Simulation summary

Task: estimate the DFT-PBEsol result for tetragonal W2Nb2Si7Ge [I4mm].
Answer: volume 14 A^3/atom

Q: What does PET-OMat-S (machine-learned potential) give for trigonal TaSi2C3 [P3m1]?
A: The volume is 12 A^3/atom.

Task: estimate the DFT (r2SCAN) result for Heusler MnPd2In (biaxially strained by -0.75% in the (001) plane).
Answer: volume 16 A^3/atom

Q: What does DFT (r2SCAN) give for rhombohedral BaSnS3 [R-3c]?
A: The volume is 25 A^3/atom.

Task: estimate the SevenNet-l3i5 (machine-learned potential) result for tetragonal Fe2Ni3Cu [P4/mmm].
Answer: volume 11 A^3/atom

Task: estimate the DFT-PBEsol result for trigonal Ba3SrNb2O9 [P-3m1].
Answer: volume 15 A^3/atom
Experimentally, Ba3SrNb2O9 (P63/mmc) has a volume of 16.33 Å³/atom (diffraction).

Task: estimate the vdW-DF3-opt2 result for rhombohedral Zn6SeTe5 [R3].
Answer: volume 27 A^3/atom

Q: What does DFT-PBEsol give for monoclinic K2CaCl4 [C2/m]?
A: The volume is 28 A^3/atom.

Task: estimate the PET-OMat-S (machine-learned potential) result for trigonal CuAg [P-3m1].
Answer: volume 15 A^3/atom

Task: estimate the hybrid DFT (HSE06) result for tetragonal Y2SbSe [P4/mmm].
Answer: volume 27 A^3/atom

Task: estimate the DFT-PBEsol result for Zn2NiCu [P4/mmm].
Answer: volume 12 A^3/atom

Q: What does DFT (r2SCAN) give for MgCu2SnS4 [I-42m]?
A: The volume is 21 A^3/atom.

Q: What does SevenNet-l3i5 (machine-learned potential) give for wolframite-type gallium niobate?
A: The volume is 11 A^3/atom.
As measured, GaNbO4 (C2) has a volume of 12.59 Å³/atom (diffraction).

Q: What does AM05 give for SrMoF6 [P312]?
A: The volume is 16 A^3/atom.

Task: estimate the HSE06+D3(BJ) result for MoWS2Se2 [Cm].
Answer: volume 18 A^3/atom

Q: What does AM05 give for cubic TiAuZnAl [F-43m]?
A: The volume is 16 A^3/atom.

Task: estimate the r²SCAN+D4 result for delafossite silver aluminate [R-3m].
Answer: volume 11 A^3/atom
In experiments on AgAlO2 (P63/mmc), the volume is 11.09 Å³/atom (diffraction).

Q: What does DFT (LDA) give for NaBaScWO6 [F-43m]?
A: The volume is 13 A^3/atom.

Q: What does hybrid DFT (HSE06) give for monoclinic Al4GaNPAs3 [Cm]?
A: The volume is 19 A^3/atom.

Q: What does DFT (LDA) give for tetragonal MgZnGe2As4 [I-4]?
A: The volume is 23 A^3/atom.

Task: estimate the DFT (LDA) result for PtIr2Cu [P4/mmm].
Answer: volume 13 A^3/atom

Q: What does PBE0 give for CuBiSe2 [R3m]?
A: The volume is 30 A^3/atom.

Task: estimate the DFT (LDA) result for rhombohedral Cu2ZrCl6 [R-3].
Answer: volume 21 A^3/atom

Task: estimate the SevenNet-0 (machine-learned potential) result for In6P4SbAs [Cm] (+3% biaxial strain in the (010) plane).
Answer: volume 30 A^3/atom

Task: estimate the hybrid DFT (HSE06) result for hexagonal strontium telluride [P6_3/mmc] (external pressure of 4.5 GPa).
Answer: volume 34 A^3/atom

Task: estimate the DFT (r2SCAN) result for Sc2AlN3 [Immm].
Answer: volume 10 A^3/atom

Q: What does DFT-PBEsol give for Ag2In2Zr2Te5Se [Pm]?
A: The volume is 27 A^3/atom.

Task: estimate the hybrid DFT (HSE06) result for tetragonal Rb4SSe [P4/mmm] (biaxially strained by -1% in the (001) plane).
Answer: volume 41 A^3/atom

Task: estimate the r²SCAN+rVV10 result for rhombohedral Ga3Al2P3N2 [R3m].
Answer: volume 16 A^3/atom

Task: estimate the DFT-PBEsol result for LaLuO3 [P3m1] (at 12 GPa).
Answer: volume 13 A^3/atom

Task: estimate the DFT-PBEsol result for Pb4CdSTe4 [R-3m] (-1.6% biaxial strain in the (0001) plane).
Answer: volume 30 A^3/atom

Q: What does PET-OMat-S (machine-learned potential) give for trigonal AlB3P2As2 [P3m1] (biaxially strained by +2% in the (0001) plane)?
A: The volume is 15 A^3/atom.